{"formula": "BN", "sg": "No. 42", "case": "2D sheet, 3-layer", "xc": "HSE06@PBE", "calculated Eg (direct) [eV]": 5.549, "measured": "BN (hexagonal (h-BN), P63/mmc): smallest direct gap = 6.45 eV (film, doped, 300 K, photocurrent excitation spectroscopy)"}
{"formula": "NbVO4", "sg": "No. 65", "xc": "r²SCAN", "total magnetic moment per atom [μB per atom]": 0.33}
{"formula": "ZrMoP(10-10)", "sg": "No. 189", "case": "t_film = 11.9 Å", "xc": "GGA-PBEsol", "workfunction [eV]": 3.78}
{"formula": "Mo3SeS2Te3", "case": "2D sheet", "xc": "r²SCAN", "remark": "doubtful", "E_vac − E_VBM [eV]": 4.68}
{"formula": "In2SeS", "sg": "P63mc", "case": "sheet, 1 layer", "xc": "DFT-LDA", "remark": "doubtful: it includes the strain energy of another functional's geometry", "ΔHf [eV atom⁻¹]": -0.51}
{"formula": "HfZr2CN2(110)", "sg": "No. 107", "case": "t_film = 6.9 Å", "xc": "GGA-PBE", "workfunction [eV]": 2.70}
{"formula": "Al4PAsSb2(010)", "sg": "No. 8", "case": "t_film = 4.1 Å", "xc": "GGA-PBEsol", "E_vac − E_VBM [eV]": 5.48}
{"formula": "CoSbO4", "sg": "No. 119", "xc": "GGA-PBE", "V/N [Å³ per atom]": 12.0}
{"formula": "AgTaS3", "sg": "No. 63", "case": "Mo_Ta center, substitution level 1/6", "xc": "r2SCAN+rVV10", "density of states N(E) averaged over approximately EF ± 0.4 eV [states/eV per atom]": 0.119}
{"formula": "IrPd2NiGe2", "sg": "No. 11", "case": "neutral Ir_Pd center (7-fold site), simulation box of 24 atoms", "xc": "GGA-PBE", "largest host-atom relaxation distance [angstrom]": 0.091}
{"formula": "D019 MoRh3", "sg": "No. 194", "xc": "GGA-PBEsol", "remark": "doubtful: it includes the strain energy of another functional's geometry", "ΔHf [eV atom⁻¹]": -0.26}
{"formula": "orthorhombic MgSiN2", "sg": "Pna21", "case": "Au substituting for Mg, 1 in 8", "xc": "GGA-PBE", "substitution energy [eV]": 5.20}
{"formula": "SnPb2Si", "sg": "No. 156", "xc": "PET-OMAD-S (machine-learned potential)", "V/N [Å³ per atom]": 33.7}
{"formula": "LiCd", "case": "(111) film, about 8 Å thick, with Zn for the outermost Cd", "xc": "GGA-PBEsol", "workfunction [eV]": 2.77}
{"formula": "In5BN4P2", "sg": "No. 156", "case": "neutral Vac_In center (site 5 of 5), simulation box of 36 atoms", "xc": "GGA-PBEsol", "remark": "doubtful: the moment doesn't fit the electron count, so bands are partly filled on this k-mesh", "net magnetic moment of the simulation cell (spin only) [Bohr magnetons]": 1.553, "maximum site-projected spin moment [Bohr magnetons]": 0.292}
{"formula": "body-centered cubic Nb(001)", "case": "t_film = 14.7 Å", "xc": "GGA-PBEsol", "density of states N(E) averaged over approximately EF ± 0.2 eV [states/eV per atom]": 1.163}
{"formula": "Na3LiAgCl3Br2(100)", "sg": "No. 44", "case": "t_film = 6.0 Å", "xc": "GGA-PBEsol", "surface energy σ [J m-2]": 0.35}
{"formula": "NiAs-type CrSb", "xc": "GGA-PBE", "remark": "doubtful: it includes the strain energy of another functional's geometry", "ΔHf [eV atom⁻¹]": 0.12, "measured": "formation enthalpy = -5.999 kJ/mol (powder, 298 K, high-temperature direct synthesis calorimetry)"}
{"formula": "Ag2FeNi3O8", "sg": "No. 166", "xc": "GGA-PBE", "remark": "doubtful", "ΔHf [eV atom⁻¹]": -0.80}
{"formula": "SnO2", "sg": "No. 186", "case": "2D sheet, 2-layer", "xc": "HSE06@PBE", "calculated Eg [eV]": 3.95, "measured": "bulk SnO2 (tetragonal, P42/mnm): band gap = 3.6 eV"}
{"formula": "In2AsSb(11-20)", "sg": "No. 160", "case": "t_film = 6.7 Å", "xc": "GGA-PBEsol", "surface energy σ [J m-2]": 0.48}
{"formula": "Sn3Ge5", "sg": "No. 156", "xc": "GGA-PBE", "length of lattice vector a [angstrom]": 4.307, "unit cell dimension c [angstrom]": 28.26}
{"formula": "alpha-cristobalite-like CO2", "sg": "P41212", "case": "(101) surface, 9.9 Å film", "xc": "r²SCAN", "surface energy σ [J m-2]": -0.11}
{"formula": "ZrSnS3Se", "sg": "No. 156", "case": "neutral Vac_Se center, 24-atom host supercell, chemical potentials taken from the elemental phases", "xc": "DFT-LDA", "remark": "doubtful: it includes the strain energy of another functional's geometry", "defect formation enthalpy ΔHf [eV]": 3.47}